Computed values

[DFT (PBE)] Cr₂Ru₃Si in P6₃/mmc, #194: unit cell dimension a = 5.233 Å, lattice parameter c = 7.101 Å
[DFT (PBE)] gamma-Fe₂SiO₄: unit cell dimension a = 8.253 Å, crystal density = 4.816 g cm⁻³, average nearest-neighbor distance = 1.798 Å, shortest Si nearest-neighbour distance = 1.662 Å, distance from silicon to the furthest atom in its first coordination sphere = 1.662 Å [experiment: a = 8.234 Å (powder), density = 4.85 g/cm³ (spinel)]
[DFT (PBEsol)] ScTaInC in P6₃mc, #186, biaxially strained by -0.8% in the (0001) plane: unit cell dimension a = 3.181 Å, lattice parameter c = 14.67 Å, crystal density = 9.117 g cm⁻³, average nearest-neighbor distance = 2.397 Å, shortest C nearest-neighbour distance = 2.156 Å, distance from carbon to the furthest atom in its first coordination sphere = 2.240 Å
[PBE+U] NdHoNi₂O₆ in P4/mmm, #123: unit cell dimension a = 3.785 Å, lattice parameter c = 7.570 Å
[DFT (PBEsol)] SnHfS₃ in Pnma, #62, -3% strain applied along the [010] axis: unit cell dimension a = 9.248 Å, b-axis lattice constant = 3.557 Å, lattice parameter c = 13.73 Å, crystal density = 5.786 g cm⁻³, average nearest-neighbor distance = 2.532 Å, shortest Hf nearest-neighbour distance = 2.507 Å [experiment: SnHfS3 (Pnma): a = 9.139, b = 3.694, c = 13.875 Å (diffraction, on the paper's own axes); unstrained SnHfS3 (orthorhombic, Pnma): density = 5.578 g/cm³ (calculated from X-ray cell)]
[rev-vdW-DF2] GeBi₂Sb₂Te₇ in P3̄m1, #164, biaxially strained by -1.2% in the (0001) plane: unit cell dimension a = 4.294 Å, lattice parameter c = 24.08 Å, crystal density = 7.027 g cm⁻³, average nearest-neighbor distance = 3.047 Å, shortest Bi nearest-neighbour distance = 3.064 Å, distance from bismuth to the furthest atom in its first coordination sphere = 3.246 Å
[DFT (PBE)] Cd₅SSe₂Te₂ in R3m, #160, -1% strain applied along the [0001] axis: unit cell dimension a = 4.479 Å, lattice parameter c = 54.19 Å, crystal density = 5.330 g cm⁻³, average nearest-neighbor distance = 2.683 Å, shortest Se nearest-neighbour distance = 2.668 Å, distance from selenium to the furthest atom in its first coordination sphere = 2.713 Å
[r2SCAN meta-GGA] Pt₃PdGe₂Si₂ in Pm, #6, -0.8% strain applied along the [100] axis: unit cell dimension a = 5.650 Å, b-axis lattice constant = 3.642 Å, lattice parameter c = 6.100 Å, crystal density = 11.82 g cm⁻³, average nearest-neighbor distance = 2.433 Å, shortest Pd nearest-neighbour distance = 2.479 Å
[DFT (PBE)] Cu2NiO3 in P42/mmc, -1.2% uniaxial strain along [110]: unit cell dimension a = 2.902 Å, lattice parameter c = 15.47 Å, crystal density = 5.958 g cm⁻³, average nearest-neighbor distance = 1.929 Å, shortest Ni nearest-neighbour distance = 1.900 Å, distance from nickel to the furthest atom in its first coordination sphere = 1.900 Å
[DFT (PBE)] IrNiSi₂ in Pmn2₁, #31, biaxially strained by +1.5% in the (001) plane: unit cell dimension a = 3.528 Å, b-axis lattice constant = 5.345 Å, lattice parameter c = 5.843 Å, crystal density = 9.255 g cm⁻³, average nearest-neighbor distance = 2.377 Å, shortest Si nearest-neighbour distance = 2.372 Å
[DFT (PBEsol)] CoNiCu in P3m1, #156: unit cell dimension a = 2.462 Å, lattice parameter c = 6.100 Å, crystal density = 9.394 g cm⁻³, average nearest-neighbor distance = 2.434 Å
[PBE+D3(BJ)] 2H-WSe₂, biaxially strained by +0.8% in the (0001) plane: unit cell dimension a = 3.307 Å, lattice parameter c = 12.75 Å, crystal density = 9.400 g cm⁻³, average nearest-neighbor distance = 2.541 Å, shortest W nearest-neighbour distance = 2.541 Å, distance from tungsten to the furthest atom in its first coordination sphere = 2.541 Å [experiment: unstrained WSe2 (P63/mmc): density = 9.2 g/cm³; unstrained WSe2 (hexagonal, P63/mmc): a = 3.29, c = 12.95 Å]
[DFT (PBE)] PdCr₂RuP₄ in P3̄m1, #164, biaxially strained by +2.4% in the (0001) plane: unit cell dimension a = 3.426 Å, lattice parameter c = 11.09 Å, crystal density = 6.415 g cm⁻³, average nearest-neighbor distance = 2.379 Å, shortest P nearest-neighbour distance = 2.326 Å, distance from phosphorus to the furthest atom in its first coordination sphere = 2.553 Å
[DFT-LDA] Li₆MgCl₈ in Fm3̄m, #225: unit cell dimension a = 9.966 Å, crystal density = 2.345 g cm⁻³, average nearest-neighbor distance = 2.472 Å
[DFT (PBE)] RuNiGe2 in P21, at 8 GPa: unit cell dimension a = 4.699 Å, b-axis lattice constant = 4.755 Å, lattice parameter c = 4.731 Å, crystal density = 9.583 g cm⁻³, average nearest-neighbor distance = 2.431 Å, shortest Ru nearest-neighbour distance = 2.437 Å
[DFT (PBEsol)] AlCu in R3̄m, #166: unit cell dimension a = 2.749 Å, lattice parameter c = 12.21 Å, crystal density = 5.641 g cm⁻³, average nearest-neighbor distance = 2.581 Å, shortest Al nearest-neighbour distance = 2.581 Å, distance from aluminum to the furthest atom in its first coordination sphere = 2.749 Å [experiment: AlCu (η, C2/m): density = 5.31 g/cm³]